DFT results

| crystal | symmetry | case | experiment | method | remark | result |
|---|---|---|---|---|---|---|
| PaCsAs2 | P-3m1 | - | - | DFT (r2SCAN) | - | bulk modulus 40 GPa |
| AlHgAg (10-12) | P-3m1 | - | - | DFT (r2SCAN) | - | surface energy 0.43 J/m2 |
| CaV3Sb4 | Fmmm | - | - | DFT (PBEsol) | - | calculated band gap 0.00 eV |
| BeMgC | P4/nmm | - | - | r2SCAN+rVV10 | - | magnetic moment 0.00 μB/atom |
| vaterite lutetium orthoborate | C2/c | - | LuBO3 (R-3c): volume = 11.31 Å³/atom (diffraction) | DFT (r2SCAN) | - | volume 10.4 Å³/atom |
| CdZn2Te3 | Cc | (010) surface | - | the study of adsorption in HSE06+D4 (starting from r2SCAN+rVV10's structures) | - | adsorption energy of CO by HSE06+D4 -0.33 eV |
| Bi3RuLa6Se2 | C2/m | - | - | r2SCAN+rVV10 | the magnetic order is undecided | largest atomic moment 0.05 μB; magnetisation 0.03 T; size of the spin polarisation at Fermi level 66 %; lead of parallel spins over the best other order 3 meV per magnetic atom |
| MgAgPS4 | Pna21 | - | - | DFT (r2SCAN) | - | calculated band gap 2.68 eV |
| SnNaN | R3m | - | SnNaN (P63mc): volume = 17.44 Å³/atom (220 K, diffraction) | HSE06+D3 | - | volume 16.5 Å³/atom |
| LiMg15Al2Te18 | P-1 | - | - | DFT (r2SCAN) | - | density 3.74 g/cm³; energy above competing phases 31 meV/atom; cohesive energy 3.07 eV/atom |
| Co3Ni2Pt | C2/m | - | - | DFT (r2SCAN) | - | density 11.72 g/cm³; states at Fermi level 0.643 per eV per atom |
| W3BC (023) | Cmcm | - | - | DFT (r2SCAN) | - | surface energy 2.79 J/m2 |